Crystal	Space group	Functional	Remark	Result	lab value
(101)-oriented B2CS surface	I-42d	r2SCAN	may be polar	surface energy 1.9 J/m²	-
Pt3Si	Immm	r2SCAN	-	net magnetic moment 0.0 μB per atom	-
NaInS2	R-3m	HSE06+D3	-	volume 20 Å³ per atom	volume = 20.76 Å³/atom (diffraction)
LaCu3Ti4O12	Im-3	r2SCAN	the magnetic order is undecided	net magnetic moment 0.1 μB per atom	-